First-principles data

DFT-PBE run on CeYAl2O6 [#26] finished: theoretical least direct gap = 0.13 eV
DFT-HSE06 run on PbSnO3 (lead metastannate) [#148] finished: theoretical least direct gap = 4.40 eV; vs expt.: PbSnO3 (Fd-3m): band gap 2.8 eV (powder, UV-vis diffuse reflectance)
HSEsol run on Rb2CuBi [#63] finished: theoretical least direct gap = 1.30 eV, density = 4.98 g/cm³, energy above competing phases = 21 meV/atom
r2SCANh run on Cs2SnS3 [#12] finished: theoretical least direct gap = 3.52 eV, theoretical band gap with spin-orbit coupling = 3.52 eV, density = 3.58 g/cm³, energy above competing phases = -33 meV/atom
DFT-HSE06 run on KPbBi [P63mc] finished: theoretical least direct gap = 0.55 eV
DFT-HSE06 run on KLi2PS4 [#121] finished: theoretical least direct gap = 3.47 eV
DFT-HSE06 run on MgGaSbTe [#156] finished: theoretical least direct gap = 0.53 eV
DFT-HSE06 run on RbAuZrTe3 [#11] finished: theoretical least direct gap = 0.60 eV